Within DFT-r2SCAN, Ti$_{6}$Hf$_{2}$ScN$_{9}$ (space group R$\bar{3}$m) is found to have an average volume per atom of 10.1 Å^3/atom.
VTi$_{11}$Si$_{6}$ (space group P$\bar{3}$1m) was studied in DFT-r2SCAN, where its average volume per atom equals 14.8 Å^3/atom.
Within DFT-r2SCAN, MoW$_{3}$Ge (space group P4/nmm) is found to have an average volume per atom of 15.6 Å^3/atom.
In$_{2}$TeS$_{4}$ (space group I4/m) was studied in r²SCAN+rVV10, where its average volume per atom equals 25.6 Å^3/atom.
Within r²SCAN+rVV10, ScTe4 (space group P4/mcc) is found to have an average volume per atom of 31.2 Å^3/atom.
Within r²SCAN+rVV10, LaCaLi$_{4}$SbTe$_{2}$Se (space group P3m1) is found to have an average volume per atom of 25.8 Å^3/atom.
NiHf$_{3}$Sb$_{7}$ (space group Pnma) was studied in DFT-r2SCAN, where its average volume per atom equals 22.5 Å^3/atom.
Within r²SCAN+rVV10, Sc$_{7}$Cs$_{3}$S$_{12}$ (space group P31m) is found to have an average volume per atom of 23.4 Å^3/atom.
Within DFT-r2SCAN, Y3Ir4Pb2 (space group I4/mmm) is found to have an average volume per atom of 21.4 Å^3/atom.
BeLa$_{2}$B$_{7}$ (space group Pmc2$_{1}$) was studied in DFT-r2SCAN, where its average volume per atom equals 12.0 Å^3/atom.
Within DFT-r2SCAN, CuSbTe (space group I4$_{1}$md) is found to have an average volume per atom of 28.5 Å^3/atom.
Within DFT-r2SCAN, Sc$_{3}$La$_{3}$Sr$_{3}$Ge$_{2}$SiO$_{18}$ (space group P3) is found to have an average volume per atom of 11.9 Å^3/atom.
Re$_{7}$TaTe$_{8}$Se$_{8}$Cl$_{32}$ (space group P1) was studied in HSE06+D3, where its average volume per atom equals 26.8 Å^3/atom.
In experiments on ScTe (P63/mmc), the volume is 24.71 Å³/atom (293 K, diffraction). ScTe (space group P6$_{3}$/mmc) was studied in r²SCAN+rVV10, where its average volume per atom equals 25.1 Å^3/atom.
Within r²SCANh, BeHfMg$_{15}$Si$_{15}$As$_{24}$P$_{8}$ (space group P1) is found to have an average volume per atom of 22.6 Å^3/atom.
Within r²SCAN+U, Mg6NiFeO8 (space group Immm) is found to have an average volume per atom of 9.4 Å^3/atom.
Experiment gives Bi2Mg2Ba (P-3m1) a volume of 33.63 Å³/atom (diffraction). Bi$_{2}$Mg$_{2}$Ba (space group P$\bar{3}$m1) was studied in DFT-r2SCAN, where its average volume per atom equals 34.3 Å^3/atom.
Zr5TiNi6BAs5 (space group P21/m) was studied in DFT-r2SCAN, where its average volume per atom equals 14.6 Å^3/atom.
Within DFT-HSE06, Cd$_{2}$Mg$_{3}$Ag$_{2}$I$_{12}$ (space group P2/m) is found to have an average volume per atom of 38.3 Å^3/atom.
Within r²SCAN+rVV10, Cd2In2Te5 (space group C2) is found to have an average volume per atom of 35.1 Å^3/atom.
Within DFT-r2SCAN, Ba$_{21}$OSe$_{6}$S$_{8}$F$_{12}$ (space group P31m) is found to have an average volume per atom of 28.4 Å^3/atom.
Within DFT-r2SCAN, Ni21Ga2B6 (space group Fm-3m) is found to have an average volume per atom of 9.6 Å^3/atom.
PtNiBa$_{2}$O$_{6}$ (space group Fm$\bar{3}$m) was studied in r²SCAN+U, where its average volume per atom equals 13.1 Å^3/atom.
MnPo$_{2}$ (space group P$\bar{3}$m1) was studied in r²SCAN+rVV10, where its average volume per atom equals 29.1 Å^3/atom.
Within DFT-HSE06, Sn$_{7}$PaCr$_{8}$GeAs$_{7}$O$_{48}$ (space group Cmm2) is found to have an average volume per atom of 10.4 Å^3/atom.
Te$_{2}$Se (space group P6$_{3}$mc) was studied in r²SCAN+rVV10, where its average volume per atom equals 30.5 Å^3/atom.
In experiments on YSi2 (P6/mmm), the volume is 17.53 Å³/atom (diffraction). YSi2 (space group P6/mmm) was studied in DFT (LDA), where its average volume per atom equals 18.1 Å^3/atom.
Within DFT-r2SCAN, UZnO$_{4}$ (space group P2/c) is found to have an average volume per atom of 12.1 Å^3/atom.
As measured, WO3 (P21/c) has a volume of 13.24 Å³/atom (diffraction). Within r²SCAN+U, WO$_{3}$ (space group R3) is found to have an average volume per atom of 17.0 Å^3/atom.
Within DFT-r2SCAN, InTa$_{3}$C$_{2}$S$_{2}$ (space group R$\bar{3}$m) is found to have an average volume per atom of 15.6 Å^3/atom.
Within DFT-r2SCAN, Bi4O9 (space group R-3m) is found to have an average volume per atom of 15.6 Å^3/atom.
CsSc6Te8 (space group Pmma) was studied in DFT-r2SCAN, where its average volume per atom equals 32.4 Å^3/atom.